formula	space group	theory	volume [Å^3/atom]	observed
MnO(OH)2	Cc	r2SCAN+U	7.7	-
Ba4Cd3O4S3	P63mc	r2SCAN	23.6	-
Mg2Sb4Te5	R-3m	PBE	31.1	-
brucite Mg(OH)2	P-3m1	r2SCAN+rVV10	7.8	volume = 8.20 Å³/atom (diffraction)
VCoSi	Pnma	r2SCAN	11.8	volume = 12.23 Å³/atom (293 K, diffraction)
Cu2CrO4	I41/amd	r2SCAN	10.6	-
CaCoIn2	Cmcm	r2SCAN	22.2	-
Pt2CdZn	P4/mmm	r2SCAN	15.6	volume = 15.22 Å³/atom (diffraction)
ReRhSi	Pnma	r2SCAN	13.4	-
BaBiO2Cl	Cmcm	r2SCANh	22.0	-
OsOF3	Cc	r2SCAN	12.6	-
VF3	Cmcm	r2SCAN+U	14.8	VF3 (R-3c): volume = 12.95 Å³/atom (diffraction)
(SO2)(SF3)(SO3F)	P1	r2SCAN+D4	15.0	-
Na2B2F7(BF4)	C2	PBE	19.4	-
LaGe2	P6/mmm	PBE	24.4	-
B4H4S6	P1	r2SCAN+D4	18.7	-
Sb2S3	Pna21	r2SCAN+rVV10	27.4	Sb2S3 (Pnma): volume = 24.37 Å³/atom (diffraction)
Fe3O5	C2/c	r2SCAN+U	10.1	-
CrN	P-6m2	PBE	8.1	CrN (Fm-3m): volume = 8.92 Å³/atom (diffraction)
CrCl2	C2/m	r2SCAN+U+rVV10	22.7	CrCl2 (Pnnm): volume = 23.00 Å³/atom (diffraction)
CaRu2Ge2	I4/mmm	PBE	18.4	-
RbAu	Fm-3m	r2SCAN+rVV10	40.1	RbAu (Pm-3m): volume = 34.64 Å³/atom (diffraction)
FeAlO2(OH)2	Pm	r2SCAN+rVV10	7.6	-
Na2Cu2Mn2Cl11	P-1	r2SCAN+U	23.2	-